Calculated properties

1. CuGaCr2Se6 (R3), -0.5% uniaxial strain along [0001]: GGA-PBEsol cell volume per atom 19.2 Å³/atom
2. SiO2 (P6422), +1.2% uniaxial strain along [1-100]: Vashishta (force field) cell volume per atom 13.4 Å³/atom; vs measured: unstrained SiO2 (P6222): volume 13.23 Å³/atom (diffraction)
3. SnSi2O6 (C2, monoclinic), under biaxial strain of +1.6% in the (001) plane: PET-MAD-S 1.6 (machine-learned potential) cell volume per atom 14.6 Å³/atom
4. WO3 (Pm-3m), -2% biaxial strain in the (001) plane: AM05 cell volume per atom 13.3 Å³/atom; vs measured: unstrained WO3 (P21/c): volume 13.22 Å³/atom (diffraction)
5. HfTiRu2O8 (P2/m, monoclinic), uniaxial [100] strain of +1.2%: r²SCAN cell volume per atom 11.1 Å³/atom
6. chalcopyrite ZnGeP2 (I-42d), -3% biaxial strain in the (001) plane: r²SCAN cell volume per atom 19.2 Å³/atom; vs measured: unstrained ZnGeP2 (I-42d): volume 20.05 Å³/atom (diffraction)
7. PbGeSi14 (P-42m), -1% biaxial strain in the (100) plane: PET-MAD-S 1.6 (machine-learned potential) cell volume per atom 21.1 Å³/atom
8. L12 Fe3Ni (Pm-3m): EAM (force field) cell volume per atom 11.6 Å³/atom
9. TaWTe4 (P-6m2), -2% biaxial strain in the (0001) plane: LDA cell volume per atom 23.9 Å³/atom
10. Mn4Cd9In (Cmcm, orthorhombic): GGA-PBE cell volume per atom 20.5 Å³/atom
11. GaS (gallium monosulfide) (P6_3/mmc, hexagonal), starting from the wurtzite structure: PBE+D3(BJ) (remark: doubtful) cell volume per atom 21.3 Å³/atom
12. GaBNP (P3m1, trigonal): rev-vdW-DF2 cell volume per atom 13.3 Å³/atom
13. PdNi3Si4 (Pm, monoclinic): PET-OMat-S (machine-learned potential) cell volume per atom 12.9 Å³/atom
14. ramsdellite manganese(IV) oxide (Pnma, orthorhombic): PBE+D3(BJ) (remark: not the ground state) cell volume per atom 10.1 Å³/atom; vs measured: volume 9.96 Å³/atom (diffraction)
15. CdSnAs2 (cadmium tin diarsenide) (P3m1, trigonal), at 2 GPa: LDA cell volume per atom 26.3 Å³/atom
16. Zn8S7Se (P3m1, trigonal), at 10 GPa: MACE-MPA-0 (machine-learned potential) cell volume per atom 18.5 Å³/atom